Calculated properties

Calculations on rhombohedral Hg2AsF in R-3m, no. 166 (10 GPa) with PET-OMat-S (machine-learned potential) (remark: doubtful: it relaxed to a cell whose proportions differ from the given one's by over 8%) yield a volume of 17.3 Å³/atom. Calculations on cubic perovskite lanthanum aluminium oxide (12 GPa) with PBE+D4+SOC yield a volume of 10.3 Å³/atom. In the lab, LaAlO3 (Pm-3m) at ambient pressure shows a volume of 11.08 Å³/atom (diffraction). With DFT (PBEsol), we obtain for cubic NbTaCo4 intermetallic in F-43m, no. 216 a volume of 12.2 Å³/atom. Calculations on monoclinic TaNbW2O8 (tantalum niobium tungsten oxide) in Pm, no. 6 with PET-OMAD-S (machine-learned potential) yield a volume of 11.3 Å³/atom. Calculations on rhombohedral Hf3Ti4N7 (hafnium titanium nitride) in R-3m, no. 166 with DFT (r2SCAN) yield a volume of 10.4 Å³/atom. With GFN1-xTB (tight binding), we obtain for tetragonal SnSiGe2 in I-42d, no. 122 ([001] axis strained uniaxially by +2%) a volume of 25.3 Å³/atom. With rev-vdW-DF2, we obtain for tetragonal Al2PSb in P-4m2, no. 115 ([100] axis strained uniaxially by +1.2%) a volume of 25.3 Å³/atom. Calculations on rhombohedral Ag2TaNbO6 (silver tantalum niobium oxide) in R3, no. 146 ((0001) plane strained biaxially by +1%) with MACE-MPA-0 (machine-learned potential) yield a volume of 12.8 Å³/atom. With AM05, we obtain for trigonal ScAl4BN6 in P3m1, no. 156 a volume of 10.3 Å³/atom. Calculations on monoclinic TiPtS4 (titanium platinum sulfide) in P2/m, no. 10 with PBE+D3(BJ) yield a volume of 18.2 Å³/atom. Calculations on rhombohedral As2Te2O in R3m, no. 160 with PBE+D3(BJ) yield a volume of 21.2 Å³/atom. Calculations on Na3InF6 in Fm-3m (at 20 GPa) with DFT (PBEsol) yield a volume of 11.9 Å³/atom. Calculations on rhombohedral Hf3Zr2N5 (hafnium zirconium nitride) in R-3m, no. 166 ((0001) plane strained biaxially by -1%) with MACE-MPA-0 (machine-learned potential) yield a volume of 11.8 Å³/atom. With DFT (r2SCAN), we obtain for monoclinic Ti3VSi8 (titanium vanadium silicide) in Cm, no. 8 a volume of 13.8 Å³/atom. With rigid-ion Morse (force field), we obtain for GdScO3 in Pnma (-1.5% uniaxial strain along [100]) a volume of 12.6 Å³/atom. Experimentally, unstrained GdScO3 (Pnma) has a volume of 12.47 Å³/atom (diffraction). Calculations on La2NiO4 in I4/mmm (at 2 GPa) with revPBE yield a volume of 14.5 Å³/atom. As measured, La2NiO4 (I4/mmm) at ambient pressure has a volume of 13.52 Å³/atom (diffraction). With DFT-LDA, we obtain for monoclinic AgBiBr4 (silver bismuth bromide) in P2/m, no. 10 (1 GPa) a volume of 28.5 Å³/atom. Calculations on cubic FeNi2O4 (iron nickel oxide) in Fd-3m, no. 227 with PET-OMAD-S (machine-learned potential) yield a volume of 9.1 Å³/atom. With PET-OMat-S (machine-learned potential), we obtain for InAlAsSb in Pmm2 a volume of 29.7 Å³/atom. With CHGNet 0.3.0 (machine-learned potential), we obtain for SbO2F in P4/mmm a volume of 15.4 Å³/atom. With DFT-LDA, we obtain for indium mononitride (InN) a volume of 15.0 Å³/atom. When it is measured, the volume is 15.39 Å³/atom (diffraction). Calculations on cubic zirconium monosilicide (ZrSi) in Pm-3m, no. 221 with rSCAN yield a volume of 18.1 Å³/atom. Experimentally, ZrSi (Cmcm) has a volume of 17.49 Å³/atom (diffraction). With PET-OMat-S (machine-learned potential), we obtain for La-123 (LaBCO) ((001) plane strained biaxially by -1.5%) a volume of 14.0 Å³/atom. Calculations on MgSn5O6 in P4mm (+1.2% biaxial strain in the (001) plane) with MACE-MPA-0+D3(BJ) (machine-learned potential) yield a volume of 18.0 Å³/atom. Calculations on orthorhombic Pb2SnTiO6 (lead tin titanium oxide) in Pmm2, no. 25 with MACE-MPA-0 (machine-learned potential) yield a volume of 13.7 Å³/atom. With DFT (PBE), we obtain for orthorhombic TiNbSiGe in Pmmm, no. 47 a volume of 16.1 Å³/atom. With r2SCAN+rVV10, we obtain for trigonal TiSnS4 (titanium tin sulfide) in P-3m1, no. 164 a volume of 21.2 Å³/atom. Calculations on hexagonal strontium tin oxide (SrSnO3) in P6_3/mmc, no. 194 with MACE-MPA-0 (machine-learned potential) yield a volume of 15.7 Å³/atom. Measurements on SrSnO3 (Pnma) find a volume of 13.13 Å³/atom (diffraction). With DFT (PBEsol), we obtain for orthorhombic HfVNbN3 (hafnium vanadium niobium nitride) in Imm2, no. 44 (16 GPa) a volume of 9.8 Å³/atom. With DFT (r2SCAN), we obtain for LiPb in Amm2 a volume of 23.6 Å³/atom. In the lab, LiPb (R-3m) shows a volume of 22.21 Å³/atom (diffraction). Calculations on tetragonal TaNbN2 (tantalum niobium nitride) in P4/mmm, no. 123 with PET-MAD-S 1.6 (machine-learned potential) yield a volume of 10.7 Å³/atom. Calculations on tetragonal RbCuO (rubidium copper oxide) in I4/mmm, no. 139 with PW91 yield a volume of 22.7 Å³/atom. As measured, RbCuO (I4/mmm) has a volume of 22.04 Å³/atom (diffraction).